First-principles data

WCo4Cu in No. 216 was studied in EAM (force field), where its volume equals 12.3 Å³ per atom.
As measured, MoAs2 (C2) has a volume of 16.77 Å³/atom (diffraction). MoAs2 in Cmc21 was studied in HSE, where its volume equals 16.7 Å³ per atom.
Within LDA, W2CoNi in No. 139 is found to have a volume of 12.5 Å³ per atom.
Within PET-MAD-S 1.6 (machine-learned potential), InGa2As2Sb in No. 44 is found to have a volume of 26.5 Å³ per atom.
When Bi2O3 (P-421c) is measured, the volume is 16.91 Å³/atom (diffraction). Bi2O3 in No. 164 was studied in HSE, where its volume equals 15.2 Å³ per atom.
Within GGA-PBEsol, Rh6FeIr in No. 164 (m/n superlattice, m = 2, n = 2) is found to have a volume of 13.4 Å³ per atom.
FeRuAl2 in No. 123 was studied in GGA-PBEsol, where its volume equals 12.5 Å³ per atom.
Within HSE, Ag4Si2TeSSe4 in No. 8 (m/n superlattice, m = 1, n = 1) is found to have a volume of 25.3 Å³ per atom.